Calculated properties

compound	symmetry	system	method	remark	result	observed
tetragonal MgHf4In5	#123	(101) facet, 9.2 Å thick film	HISS	-	density of states within about 0.2 eV of the Fermi level 0.544 states/eV per atom	-
tetragonal BaMn2Ge2	#139	-	HSEsol	-	density of states within about 0.2 eV of the Fermi level 0.333 states/eV per atom; spin polarisation near the Fermi level 36.05 %; largest spin moment on one atom 3.924 μB	ordered moment = 3.6 μB (for Mn, 2 K, neutron diffraction)
tetragonal Ti3Ni5	#123	(110) facet, 10.8 Å thick film	HSE06	-	density of states within about 0.2 eV of the Fermi level 0.421 states/eV per atom	-
NbPt2	-	(110) film, ~10 Å thick	WC	-	density of states within about 0.2 eV of the Fermi level 0.622 states/eV per atom	-
NbAsSe5	P21/m	sheet, 2 layers	LDA	doubtful	density of states within about 0.2 eV of the Fermi level 0.360 states/eV per atom	-
tetragonal CoPt	#129	(101) facet, 10.0 Å thick film	r2SCAN	-	density of states within about 0.2 eV of the Fermi level 0.867 states/eV per atom; spin polarisation near the Fermi level -55.24 %; largest spin moment on one atom 2.180 μB	-
hexagonal Zr3Co2PtAl3	#189	(10-10) facet, 18.0 Å thick film	HSE03	-	density of states within about 0.2 eV of the Fermi level 0.560 states/eV per atom	-
BaPt4Si4	-	(100) film, ~13 Å thick, indexed on the ordered crystal's axes	HISS+SOC	-	density of states within about 0.2 eV of the Fermi level 0.260 states/eV per atom	-
tetragonal La4InTe3	#139	(100) facet, 16.0 Å thick film	HSE06	-	density of states within about 0.2 eV of the Fermi level 0.333 states/eV per atom	-
orthorhombic FeCo5Ni12	#65	(100) facet, 10.4 Å thick film	HSE06	-	density of states within about 0.2 eV of the Fermi level 0.210 states/eV per atom; spin polarisation near the Fermi level 27.94 %; largest spin moment on one atom 3.364 μB	-
Hf2Zn3	Cmcm	-	HSE06	-	density of states within about 0.2 eV of the Fermi level 0.524 states/eV per atom	-
tetragonal HfVAu4	#123	(101) facet, 9.6 Å thick film	PBEsol	-	density of states within about 0.2 eV of the Fermi level 0.762 states/eV per atom; spin polarisation near the Fermi level 18.40 %; largest spin moment on one atom 2.038 μB	-
MoVSe2Te2	Pm	sheet, 3 layers	v2-sregTM	-	density of states within about 0.2 eV of the Fermi level 0.491 states/eV per atom; spin polarisation near the Fermi level -30.34 %; largest spin moment on one atom 0.775 μB	-
CoSn2	-	(100) film, around 13 angstroms thick, outermost tin swapped out for zirconium	HSE06	-	density of states within about 0.2 eV of the Fermi level 0.505 states/eV per atom	-
monoclinic Ta3W2Mo	#10	(100) facet, 5.6 Å thick film	optB88-vdW	-	density of states within about 0.2 eV of the Fermi level 0.969 states/eV per atom	-
hexagonal AgGa3Al	#186	-	SG4	doubtful	density of states within about 0.2 eV of the Fermi level 0.338 states/eV per atom	-
tetragonal MgIrGe	#129	(001) facet, 12.3 Å thick film	HSE06	-	density of states within about 0.2 eV of the Fermi level 0.367 states/eV per atom	-
FeGa2Al6	-	(10-10) film, thickness t ≈ 12 Å (ordered-cell indices), Tl substitution at the outermost Al sites	SOGGA	-	density of states within about 0.2 eV of the Fermi level 0.399 states/eV per atom; spin polarisation near the Fermi level -1.84 %; largest spin moment on one atom 0.465 μB	-
face-centered cubic Pd	-	(111) facet, 8.9 Å thick film	PBEsol	-	density of states within about 0.2 eV of the Fermi level 2.353 states/eV per atom	-
tetragonal Cu2P	#129	(100) facet, 10.9 Å thick film	mBEEF	-	density of states within about 0.2 eV of the Fermi level 0.343 states/eV per atom	-
AuAg2	Immm	-	WC	-	density of states within about 0.2 eV of the Fermi level 0.265 states/eV per atom; mean Fermi velocity 11.76 10⁵ m/s	-
Rh5Ge3	-	(100) film, ~14 Å thick	PBEsol	-	density of states within about 0.2 eV of the Fermi level 0.668 states/eV per atom	-
cubic NiAlGe	#216	(110) facet, 9.9 Å thick film	LDA	doubtful	density of states within about 0.2 eV of the Fermi level 0.348 states/eV per atom	-
monoclinic TiNbAl6	#12	(010) facet, 9.5 Å thick film	WC	-	density of states within about 0.2 eV of the Fermi level 0.596 states/eV per atom	-
hexagonal MgPd3Au3	#176	(0001) facet, 9.3 Å thick film	r2SCAN	-	density of states within about 0.2 eV of the Fermi level 0.252 states/eV per atom	-
tetragonal TiRu2Ni3Al4	#99	(110) facet, 8.4 Å thick film	PBEsol	doubtful	density of states within about 0.2 eV of the Fermi level 0.631 states/eV per atom	-
monoclinic MnSnS4	#10	sheet, 3-layer	rVV10	-	density of states within about 0.2 eV of the Fermi level 0.159 states/eV per atom; spin polarisation near the Fermi level 0.56 %; largest spin moment on one atom 2.860 μB	-
rhombohedral LuHCl	#166	-	HSE06+D3(BJ)	-	density of states within about 0.2 eV of the Fermi level 0.114 states/eV per atom	-
orthorhombic Ba3Pd2Ga2	#71	(100) facet, 6.5 Å thick film	r2SCAN	-	density of states within about 0.2 eV of the Fermi level 0.733 states/eV per atom	-
tetragonal SrMg3La2	#123	(110) facet, 11.3 Å thick film	PBEsol	doubtful	density of states within about 0.2 eV of the Fermi level 1.115 states/eV per atom	-
hexagonal Mg3NiIn3Ge2	#189	(10-10) facet, 6.3 Å thick film	r2SCAN	-	density of states within about 0.2 eV of the Fermi level 0.453 states/eV per atom	-
tetragonal BaAu2InSn	#129	-	r2SCAN+SOC	-	density of states within about 0.2 eV of the Fermi level 0.497 states/eV per atom	-